monoclinic SnPbSi4Ge6 (Pm) by DFT-PBE -> lattice parameter a 5.848 Å, unit-cell parameter b 4.122 Å, unit-cell edge length c 12.35 Å
SiSn (Pmm2), (100) surface, 14.7 Å film, hydrogen-capped by DFT-PBEsol -> distance between the slab's top and bottom atomic planes, not counting H 12.85 Å, closest contact distance among atoms other than hydrogen 2.348 Å
orthorhombic GeSe, sheet, 1 layer thick by rev-vdW-DF2 -> calculated electronic band gap 1.14 eV [expt.: GeSe (Pnma): band gap 1.26 eV (nanostructure, 4 layers, diffuse reflectance)]
trigonal ordered Cd0.5Zn0.5S0.75Te0.25(11-20) surface (P3m1), slab thickness = 8.1 Å by DFT-PBEsol -> ionization potential (IP) 5.44 eV